PET-OMAD-S+D3(BJ) (machine-learned potential) run on VTaAl2O8 (space group I-4) finished: volume per atom = 9.3 Å³ per atom
B3LYP run on Cd2SeS (space group P-4m2) finished: calculated band-gap energy = 2.14 eV
DFT-LDA run on PbSbAsO6 (space group P312), (11-20) surface, 7.7 Å film finished: IP = 7.45 eV
r2SCAN+SOC run on froodite (PdBi2) finished: N(E) within ~0.4 eV of E_F = 0.402 states/eV per atom
rev-vdW-DF2 run on alpha-GeSe (space group Pnma), sheet, 4 layers finished: CBM depth below vacuum = 3.90 eV; vs measured: GeSe (Pnma): electron affinity = 4.27 eV (ionisation energy less the band gap)
r2SCAN+rVV10 run on In2MgSe4 (space group R-3m), two-dimensional crystal, 1 layer finished: IP = 5.61 eV
GGA-PBE run on (010) gamma-AlH3 surface, 11.0 Å film (remark: doubtful: it includes the strain energy of another functional's geometry) finished: surface energy per unit area = 0.46 J/m²
GGA-PBE run on CoPtGeSi (space group P21), (001) surface, 11.0 Å film (remark: doubtful: it includes the strain energy of another functional's geometry) finished: surface energy per unit area = 0.99 J/m²